Calculated properties

Q: What does DFT-HSE06 give for Al2 S1 Te2 (I41md)?
A: The volume per atom is 34.4 Å^3/atom.

Q: What does WC give for BaLaAl2Ge2 (P-3m1)?
A: The D(E) averaged from about 0.2 eV below to about 0.2 eV above EF is 0.428 states/eV per atom.

Q: What does r2SCAN+rVV10 give for niobium diphosphide (NbP2) (C2/m) (+1.2% strain applied along the [010] axis)?
A: The strain energy per atom is 1.790 meV/atom and the uniaxial normal stress (compression negative) is 2.877 GPa.

Task: estimate the PBEsol+DMFT result for C1 N1 Ti2 (P-3m1).
Answer: largest paramagnetic-state d-shell local moment at long times 0.095 μ_B, max. d-shell μ_inst 1.500 μ_B and quasiparticle mass enhancement 1.142

Q: What does DFT-HSE06 give for Mo2 Ta1 V1 (C2/m)?
A: The calculated band gap Eg is 0.00 eV.

Q: What does rVV10 give for As1 Au1 (P4/nmm)?
A: The lowest optical phonon frequency at Γ (imaginary shown as negative) is -102.3 1/cm.

Q: What does BEEF-vdW give for Br3 Cs2 F3 K1 Mo1 (Fmm2)?
A: The maximum spin magnetic moment on a single atom is 2.541 μ_B.

Task: estimate the PET-OMat-S (machine-learned potential) result for C2 Nb1 Ta1 (I41/amd).
Answer: Voigt–Reuss–Hill shear modulus 169.5 GPa, VRH-averaged elastic modulus E 428.3 GPa, elastic constant C11 624.1 GPa, elastic constant C12 143.8 GPa, elastic constant C13 140.2 GPa and elastic constant C33 621.9 GPa

Task: estimate the r2SCAN+SOC result for V2Ni2PtPd (Pmm2) (-1% biaxial strain in the (100) plane).
Answer: volume per atom 12.6 Å^3/atom

Q: What does DFT-PBEsol give for Fe5 Mn1 P1 (P4/mmm) (remark: doubtful)?
A: The ΔEf is -0.18 eV per atom.

Q: What does PET-OMat-S (machine-learned potential) give for Bi2 In1 S4 Tl1 (R-3m) (m/n superlattice, m = 2, n = 2)?
A: The volume per atom is 27.2 Å^3/atom.

Q: What does DFT-PBEsol give for CdH4O2Br2 (C2/m) (on the lattice of MgH4O2Br2) (remark: without LO-TO splitting)?
A: The maximum zone-center phonon frequency (no LO-TO splitting) is 3394 1/cm.

Task: estimate the DFT-PBEsol result for Ag1 Ir5 (P4/mmm).
Answer: volume per atom 14.5 Å^3/atom

Task: estimate the SevenNet-l3i5 (machine-learned potential) result for As4 Be1 Ge2 Zn1 (I-4).
Answer: ΔEf -0.18 eV per atom

Task: estimate the DSH result for Rb2LiBi (Cmcm).
Answer: calculated minimum direct band gap 1.424 eV

Task: estimate the DFT-HSE06 result for In3As2Sb (Pmn21) (remark: doubtful: it includes the strain energy of another functional's geometry).
Answer: ΔEf -0.30 eV per atom

As measured, unstrained CuAlO2 (R-3m) has a volume of 10.04 Å³/atom (diffraction).
Task: estimate the AM05 result for delafossite copper aluminum oxide (R-3m) (-1% strain applied along the [0001] axis).
Answer: volume per atom 9.9 Å^3/atom

Q: What does revTPSS give for Ca1 Mo1 O6 Sr2 (C2/m)?
A: The electron effective mass m* is 0.97 mₑ.

Task: estimate the DFT-r2SCAN result for skutterudite iridium triantimonide (under biaxial strain of -2.4% in the (111) plane).
Answer: strain energy per atom 19.95 meV/atom and direction-averaged in-plane stress σip (positive for tension) -5.423 GPa

Task: estimate the SCAN result for Al5 Ru1 (Pmmm).
Answer: D(E) averaged from about 0.2 eV below to about 0.2 eV above EF 0.385 states/eV per atom

Q: What does PET-OMat-S (machine-learned potential) give for Al1 Mo1 Pd6 (P4/mmm)?
A: The lowest optical phonon frequency at Γ (imaginary shown as negative) is 96.76 1/cm.

Q: What does DFT-PBEsol give for Sr3Fe2O5 (Immm) (remark: doubtful)?
A: The bulk modulus K is 108 GPa.

Q: What does PET-OMat-S (machine-learned potential) give for ZrAuAl (F-43m) (+2% biaxial strain in the (001) plane)?
A: The strain energy per atom is 8.437 meV/atom and the direction-averaged in-plane stress σip (positive for tension) is 3.158 GPa.

Q: What does DFT-r2SCAN give for Cl2 Cs2 F4 Pt1 (I4/mmm) (+2% uniaxial deformation along [001], cell otherwise fixed)?
A: The lowest optical phonon frequency at Γ (imaginary shown as negative) is 31.26 1/cm, the mean high-frequency relative permittivity is 2.634, the orientationally averaged refractive index in the long-wavelength limit is 1.623 and the birefringence Δn (ne − no) is 0.141.

Q: What does DFT-PBEsol give for Cu4 Ge1 S6 Sn1 (Cm) (+3% equibiaxial strain in (100), other strain components zero)?
A: The lowest optical phonon frequency at Γ (imaginary shown as negative) is 63.03 1/cm.

Q: What does BEEF-vdW give for Ga1 Te3 Y1 (Cmc21)?
A: The electron effective mass m* is 0.31 mₑ.

Task: estimate the DFT-PBEsol result for MgTiF6 (Fm-3m) (remark: doubtful).
Answer: hole eff. mass (directional harmonic avg.) 3.067 mₑ

Q: What does DFT-PBEsol give for ZrZnGe2 (P4/nmm)?
A: The elastic constant C44 is 75.31 GPa, the VRH Poisson's ratio is 0.248, the longitudinal sound velocity vl (polycrystalline) is 5.312 km s⁻¹, the shear sound speed (polycrystalline) is 3.074 km s⁻¹ and the θD from the mean sound velocity is 397.2 K.

Q: What does TASK give for Hf1 S3 Se1 Zr1 (Pm)?
A: The calculated minimum direct band gap is 1.690 eV.

Task: estimate the DFT-r2SCAN result for Hg6 Mg1 S2 Se5 (R3m).
Answer: lowest optical phonon frequency at Γ (imaginary shown as negative) 13.86 1/cm

Q: What does DFT-PBEsol give for In2GaAsSb2 (P-4m2) (at 4 GPa)?
A: The lowest optical phonon frequency at Γ (imaginary shown as negative) is 26.16 1/cm.

Q: What does DFT-PBEsol give for Au1 Cl1 Rb2 (R3m) (remark: without LO-TO splitting)?
A: The maximum zone-center phonon frequency (no LO-TO splitting) is 121 1/cm.